Computed values

Compound; Symmetry; System; Method; Remark; Calculated band gap [eV]; measured
rhombohedral LaFeO3; -; +2% uniaxial strain along [11-20], other dimensions held; hybrid DFT (HSE06); doubtful: the cells may differ in a second way, such as a distortion that only some of them made, so their differences needn't come from the stated change; 1.92; -
rock-salt ScN; -; +1.5% biaxial strain in the (110) plane; TPSS; -; 0.00; unstrained ScN (rock salt, Fm-3m): band gap = 1.2 eV (ARPES)
Sc-Ni-Ga compound Sc2Ni9Ga; No. 123; -1.2% biaxial strain in the (001) plane; HSEsol; -; 0.00; -
MgZnSSe; R3m; -; r²SCAN+SOC; -; 2.09; -
Rh-Sn-Pb compound Rh6SnPb; No. 12; C2/m order; hybrid DFT (HSE06); -; 0.00; -
Rb2InGaAs2O; No. 8; at 4 GPa; DFT (r2SCAN); -; 1.50; -
HfZrTi2Nb4Ge4; Amm2; at 8 GPa; DFT (r2SCAN); -; 0.00; -
Ga7AlSe5S3; No. 156; -; HSE06+D3; -; 2.11; -
Ni-Pd-Au-In compound Ni2Pd2Au3In2; No. 1; Cm order; SG4; -; 0.00; -
Mo2CrN (molybdenum chromium nitride); No. 194; -; PBEsol+DMFT; -; 0.00; -
Ni2CuGa; P4/mmm; -; PBEsol+DMFT; -; 0.00; -
FeNi5As (iron nickel arsenide); No. 123; at 2.5 GPa; PBEsol+DMFT; -; 0.00; -
rock-salt CaO; Fm-3m; -3.6% biaxial strain in the (110) plane; HLE17; -; 4.37; unstrained CaO (rocksalt, Fm-3m): band gap = 6.9 eV
Hf-Rh compound Hf2Rh3; No. 139; -; DFT (PBEsol); -; 0.00; -
La2TaNbO8 (lanthanum tantalum niobium oxide); No. 5; +1.6% biaxial strain in the (100) plane; GW (G0W0 from HSE06); -; 6.11; -
Co-Ag-Cu compound CoAgCu3; No. 160; -1% biaxial strain in the (0001) plane; BEEF-vdW; -; 0.00; -